At the r2SCAN with independent particles and HSE06's gap, where absorption reaches 1 per μm level, Hg3(BO3)2 (R-3c) (remark: by direct transitions alone, 0.26 eV above the indirect gap) shows a threshold energy hν for an absorption coefficient of 1 per micron of 4.33 eV.

At the DFT (LDA) level, the W-Be compound WBe2 (Fd-3m) shows an absorption length at 30.4 nm (TDDFT) of 23.2 nm, an absorption length at 58.4 nm (TDDFT) of 9.0 nm, a reflectance at a wavelength of 30.4 nm from time-dependent density functional theory of 0.27 % and a reflectance at a wavelength of 58.4 nm from time-dependent density functional theory of 35.1 %.

At the r2SCAN+rVV10 level, the Sr-In-Pb compound Sr3In4Pb (Cmcm) shows a largest principal value of the plasma frequency tensor of 2.36 eV and a difference between the maximum and minimum plasma frequencies of 1.02 eV.

At the DFT (r2SCAN) level, Li3Ce3BeB2 (P-62m) shows a ρ(300 K) of 246.5 μΩ-cm.

According to DFT (r2SCAN), LiMgCdIn (F-43m) has a net magnetic moment μ of 0.00 μ_B/atom.

As measured, AgAlTe2 (I-42d) has a volume of 29.31 Å³/atom (diffraction). According to DFT (r2SCAN), chalcopyrite AgAlTe2 has an atomic volume of 30.7 Å³/atom.

According to hybrid DFT (HSE06), potassium chromium oxide (K2Cr2O7) (C2/m) has a calculated band gap of 4.10 eV.

At the DFT (r2SCAN) level, YPd2Tl (Fm-3m) shows a formation energy per atom of -0.69 eV atom⁻¹.

According to hybrid DFT (HSE06), Sr2InI4Br (I4/mcm) has a calculated band gap of 3.62 eV.

At the r2SCAN, of the electrons alone, at long wavelengths level, zirconium tin sulfide (ZrSnS4) (P2/m) shows a double refraction of 0.811 and an index of refraction of 2.830.

At the r2SCAN+rVV10 level, TeO2 (Fdd2) shows a dn_avg/dP of 19.28 10⁻³ per GPa, a maximum acousto-optical figure of merit n⁶p²/(ρv³) for longitudinal sound waves of 27.5 10⁻¹⁵ s³/kg and a maximum Brillouin figure of merit n⁷p²/(ρv) of 360.5 10⁻⁹ m² s/kg.

According to DFT (PBEsol), the Y-Mg-Sn compound Y2MgSn (Fm-3m) (wavelength: 633, thickness: 10) has a chroma in the L*a*b* color space of 2, a fraction of incident solar radiation absorbed by a flat surface of 44 %, a luminous transmittance in daylight (10 nm film) of 22 %, a hyperbolic bandwidth of 0.00 eV, a reflectance difference between polarizations at 633 nm of 0 points and a volume-normalized absorption cross-section of a small spherical particle in water, averaged over λ = 400–700 nm of 14.1 μm² per μm³.

At the DD-RSH-CAM with spin-orbit coupling level, thallium silver scandium chloride (Tl2AgScCl6) (C2/m) shows a calculated band gap of 5.67 eV.

At the DFT (PBEsol) level, Cr3Si-type Zr3Hg shows a net magnetic moment μ of 0.00 μ_B/atom.

According to time-dependent r2SCAN, Sr2Si5N8 (Pmn21) has an energy loss at the strongest EEL peak by time-dependent density functional theory of 26.2 eV.

At the hybrid DFT (HSE06) level, Ca4GeSeS4 (I4) shows an atomic volume of 23.3 Å³/atom.